Computed values

We ran PET-OMAD, Reuss's bound at 300 K, on a structure that the potential relaxed and DFT didn't on rock-salt YS (Fm-3m) and found that its bulk modulus is 93 GPa. In experiments on YS (Fm-3m), the bulk modulus is 96.95 GPa (single crystal, from ultrasonic single-crystal elastic constants).
When FeB-type PtY is calculated with revTPSS, the formation energy is -1.2 eV per atom. Experiment gives PtY (Pnma) a formation enthalpy of -208 kJ/mol (powder, direct synthesis calorimetry at 1473 K).
We ran LAK on Cs2CdGe3S8 (P212121) and found that its volume is 30 Å³ per atom. Measurements on Cs2CdGe3S8 (P212121) find a volume of 28.32 Å³/atom (293 K, diffraction).
When Zn₂CaN₂ (P3̄m1, no. 164) is calculated with revTPSS, the formation energy is -0.4 eV per atom.
We ran r2SCANh on orthorhombic Ag₂SO₄ and found that its formation energy is -1.0 eV per atom. In the lab, it shows a formation enthalpy of -716 kJ/mol, or -1.06 eV/atom (298.15 K, evaluated thermochemical table).
When rock-salt RbBr is calculated with AM05, the isotropic shear modulus is 6.28 GPa, the isotropic Young's modulus is 15.9 GPa, the isotropic Poisson's ratio is 0.265, the elastic constant C11 is 25.7 GPa, the elastic constant C12 is 4.1 GPa and the elastic constant C13 is 4.1 GPa. Experiment gives it a shear modulus of 6.5 GPa (polycrystal, 298 K), a Young's modulus of 16.71 GPa (NaCl structure, polycrystal, 298 K, Voigt-Reuss-Hill average of single-crystal constants, from single-crystal elastic constants), a Poisson's ratio of 0.267 (298.15 K), a C11 of 31.55 GPa (fcc, single crystal, 300 K, adiabatic, ultrasonic) and a C12 of 4.8 GPa (NaCl type, single crystal, 298 K).
We ran PBE0 on Mo₃Zn₂O₈ (P6₃mc, no. 186) and found that its lattice constant a is 5.742 Å and its lattice constant c is 9.967 Å. In experiments on it, a = 5.773, c = 9.912 Å (18 K, diffraction).
When CaTi2O4-type Cr₂MgO₄ is calculated with rev-vdW-DF2, the calculated least direct gap is 1.50 eV. Measurements on Cr2MgO4 (Fd-3m) find a band gap of 2.98 eV (nanostructure).
We ran AM05 on RuSe2 (Pa-3) and found that its lattice constant a is 5.910 Å. Measurements on it find a = 5.934 Å (pyrite).
We ran QSGW on claudetite (As2O3) (P21/c) (on the r2SCAN+rVV10 structure) and found that its calculated band gap is 7.0 eV. In the lab, it shows a band gap of 4.0 eV (monoclinic).
When La₅Si₃ (I4/mcm, no. 140) is calculated with SCAN, the lattice constant a is 8.010 Å and the lattice constant c is 14.020 Å. In experiments on La5Si3 (I4/mcm), a = 7.976, c = 14.107 Å (diffraction).
When xenotime-type LuPO₄ is calculated with rVV10, the calculated least direct gap is 5.58 eV. Experimentally, LuPO4 (I41/amd) has an optical gap of 8.6 eV (host exciton creation energy).
We ran revPBE on rhombohedral Sb₂Te₃ (remark: it relaxed far from the starting structure; of the electrons alone, at long wavelengths) and found that its refractive index is 4.25 and its birefringence is 3.19. Experiment gives it a refractive index of 9 (trigonal).
We ran r2SCAN on MnBi₂Te₄ (R3̄m, no. 166) and found that its bulk modulus is 23 GPa.
We ran PBE0 on Er-211 (CuEr₂BaO₅) and found that its electronic permittivity is 4.16.
We ran PBEsol on CeB₄ (P4/mbm, no. 127) and found that its net magnetic moment is 0.0 μB per atom.
We ran r2SCAN+D4 on B2 GaRu (Pm3̄m, no. 221) and found that its formation energy is -0.3 eV per atom. Experimentally, it has a formation enthalpy of -70.8 kJ/mol, or -0.367 eV per atom (give or take 0.024, by direct synthesis calorimetry).
When 2H-WSe₂ is calculated with MS2, the volume is 22 Å³ per atom. Experimentally, it has a volume of 20.26 Å³/atom (diffraction).
When GaLiO₂ (Pna2₁, no. 33) is calculated with r2SCANh, the elastic constant C33 is 166 GPa, the elastic constant C44 is 54.7 GPa and the elastic constant C66 is 55.3 GPa.
When lacunar spinel Mo₄GaS₈ (F4̄3m, no. 216) is calculated with BLYP, the volume is 19 Å³ per atom. Experimentally, Mo4GaS8 (F-43m) has a volume of 17.77 Å³/atom (diffraction).
We ran BEEF-vdW on CuBiOSe (P4/nmm, no. 129) and found that its lattice constant a is 3.985 Å and its lattice constant c is 9.197 Å. When it is measured, a = 3.926, c = 8.925 Å (tetragonal layered, XRD refinement).
We ran G0W0@PBE on ZrSe₃ (P2₁/m, no. 11) (geometry: r2SCAN-rVV10) and found that its calculated least direct gap is 1.38 eV.
When FeCuS₂ (I4̄2d, no. 122) is calculated with PBE0, the volume is 19 Å³ per atom. Experimentally, it has a volume of 18.22 Å³/atom (diffraction).
When V₂CAs (P6₃/mmc, no. 194) is calculated with vdW-DF-cx, the volume is 12 Å³ per atom.
We ran r2SCANh on Pb₂KCl₅ (P2₁/c, no. 14) (remark: it relaxed far from the starting structure) and found that its lattice constant a is 8.856 Å, its lattice constant b is 7.984 Å, its lattice constant c is 12.557 Å and its cell angle β is 90.04 degrees.
We ran r2SCAN+D3 on AgTlSe₂ (P3̄1m, no. 162) and found that its volume is 28 Å³ per atom. Experiment gives AgTlSe2 (P-31m) a volume of 28.01 Å³/atom (diffraction).
We ran PBEsol on ThOS (P4/nmm) and found that its volume is 17 Å³ per atom. In the lab, it shows a volume of 17.62 Å³/atom (100 K, diffraction).
When LiF is calculated with PBE0 (remark: without LO-TO splitting), the highest zone-center phonon frequency is 290 cm⁻¹. Experiment gives LiF (Fm-3m) a highest zone-centre phonon of 305.2 cm⁻¹.
We ran revPBE on GaN (remark: of the electrons alone, at long wavelengths) and found that its refractive index is 2.47 and its birefringence is 0.0384. When it is measured, the refractive index is 2.33.
We ran revPBE+D3 on SnTl₂S₃ (C2/m, no. 12) (remark: D3 may have made this false) and found that its lattice constant a is 23.393 Å, its lattice constant b is 3.943 Å, its lattice constant c is 7.574 Å and its cell angle β is 97.16 degrees.
We ran r2SCANh on rock-salt CrN (r2SCAN-optimized structure) and found that its calculated band gap is 1.3 eV.
We ran r2SCAN on 211 MAX phase AlCr₂C and found that its isotropic Poisson's ratio is 0.186, its elastic constant C11 is 349 GPa, its elastic constant C12 is 68.3 GPa, its elastic constant C13 is 83.5 GPa, its elastic constant C33 is 346 GPa and its elastic constant C44 is 129 GPa. In the lab, it shows a Poisson's ratio of 0.2.